{"compound": "orthorhombic Ag5Al3Sb4", "space_group": "#25", "method": "PET-MAD-S 1.6 (machine-learned potential)", "lowest q = 0 optical phonon frequency ν_opt (minus sign if imaginary) [1/cm]": -50.67}
{"compound": "hexagonal zinc telluride", "space_group": "#186", "system": "+1% (0001) biaxial strain", "method": "HSE06@PBE", "theoretical E_g [eV]": 1.88, "expt.": "ZnTe (P63mc): band gap = 2.3 eV (nanostructure, micro-photoluminescence of single nanowires at room temperature)"}
{"compound": "cubic Pt2Si (diplatinum silicide)", "space_group": "#225", "method": "PBE", "remark": "without LO-TO splitting", "top zone-centre optical mode [1/cm]": 314}
{"compound": "orthorhombic NiGe", "space_group": "Pnma", "system": "+2% biaxial strain in the (001) plane", "method": "PBE", "density of states within about 0.2 eV of the Fermi energy [states/eV per atom]": 0.302, "average of the two in-plane principal stresses (tension taken as positive) [GPa]": 4.035}
{"compound": "ZrGeSiO6", "space_group": "P2", "method": "mBJ", "electron effective mass [m_0]": 3.75}
{"compound": "perovskite CdVO3", "method": "revTPSS", "density of states within about 0.4 eV of the Fermi energy [states/eV per atom]": 0.362, "spin polarization near the Fermi level [%]": 88.44, "largest atomic spin magnetic moment [μB]": 0.987}
{"compound": "hexagonal HfTa2NbN4", "space_group": "#187", "method": "PBE", "theoretical E_g [eV]": 0.00}
{"compound": "tetragonal Sr2ScTaO6", "space_group": "#123", "system": "lattice parameters set to Sr2FeTaO6 values", "method": "HSE06", "theoretical E_g [eV]": 2.57}
{"compound": "Mo2Co", "space_group": "Fm-3m", "system": "at 16 GPa", "method": "r2SCAN", "density of states within about 0.2 eV of the Fermi energy [states/eV per atom]": 1.099}
{"compound": "monoclinic AuCr2CoO4", "space_group": "#12", "method": "MACE-MPA-0 (machine-learned potential)", "Hill shear modulus [GPa]": 43.54, "Young's modulus (Voigt–Reuss–Hill average) [GPa]": 118.3}
{"compound": "trigonal MgZn5O6", "space_group": "#156", "system": "-2% uniaxial deformation along [1-100]", "method": "rigid-ion Morse (force field)", "total energy per atom referenced to zero strain [meV/atom]": 1.463, "longitudinal stress in uniaxial tension (+) or compression (−) [GPa]": -1.957}
{"compound": "α-silver orthovanadate", "system": "-0.75% (001) biaxial strain", "method": "PBEsol", "remark": "doubtful", "mean electronic dielectric constant ε_∞": 7.104, "mean long-wavelength refractive index": 2.665}
{"compound": "Ga2SeS", "space_group": "R3m", "system": "at 6 GPa", "method": "optB88-vdW", "volume [A^3/atom]": 21.4}
{"compound": "CuPt-ordered Ga2PAs", "space_group": "R3m", "method": "GFN1-xTB (tight binding)", "bulk modulus K [GPa]": 63}
{"compound": "zinc-blende GaN", "space_group": "F-43m", "system": "on the lattice of AlN", "method": "HSE06", "theoretical minimum direct band gap [eV]": 3.468, "expt.": "unstrained GaN (zincblende, F-43m): band gap = 3.3 eV (0 K)"}
{"compound": "monoclinic GeSi3", "space_group": "#5", "system": "-3% (001) biaxial strain", "method": "PBEsol", "remark": "without LO-TO splitting", "top zone-centre optical mode [1/cm]": 537, "expt.": "Si0.75Ge0.25 (diamond-type random alloy, Fd-3m): highest zone-centre phonon = 502 cm⁻¹ (film, 300 K, Raman scattering)"}
{"compound": "orthorhombic TiNbRu4IrAl3", "space_group": "#38", "system": "-2.25% (100) biaxial strain", "method": "PBEsol", "volume [A^3/atom]": 13.7}
{"compound": "C", "system": "sheet, -3% uniaxial strain along a shortest lattice vector", "method": "GFN1-xTB (tight binding)", "remark": "without LO-TO splitting", "top zone-centre optical mode [1/cm]": 1580}
{"compound": "MoWS2Se2", "space_group": "P-6m2", "system": "+1.5% biaxial strain in the (0001) plane", "method": "PET-MAD-S 1.6+D3(BJ) (machine-learned potential)", "volume [A^3/atom]": 19.6}
{"compound": "hexagonal LaInGe", "space_group": "#187", "method": "PET-OMat-S (machine-learned potential)", "remark": "without LO-TO splitting", "top zone-centre optical mode [1/cm]": 201}
{"compound": "orthorhombic SiO2 (silica)", "space_group": "#33", "system": "-2.25% uniaxial deformation along [001]", "method": "LDA", "theoretical minimum direct band gap [eV]": 5.542, "expt.": "unstrained SiO2 (P42/mnm): optical gap = 8.75 eV (single crystal, 290 K, optical absorption threshold)"}
{"compound": "monoclinic Y2In3AlN6", "space_group": "#8", "method": "AM05", "electron effective mass [m_0]": 0.10}
{"compound": "hexagonal TaNb3N4", "space_group": "#187", "system": "+1.5% uniaxial deformation along [0001]", "method": "PBEsol", "lattice constant a [Å]": 5.847, "cell length c [Å]": 2.902, "calculated density [g/cc]": 9.965, "mean nearest-neighbour distance [Å]": 2.217, "minimum distance from N to its nearest neighbors [Å]": 2.212, "largest N–ligand distance in the first coordination shell [Å]": 2.235}
{"compound": "orthorhombic GeSiO4", "space_group": "#20", "system": "+3.6% [010]/[100] shear strain", "method": "PBE", "hole effective mass (harmonic mean over directions) [m_0]": 2.720, "total energy per atom referenced to zero strain [meV/atom]": 1.595, "σ_shear [GPa]": 0.945}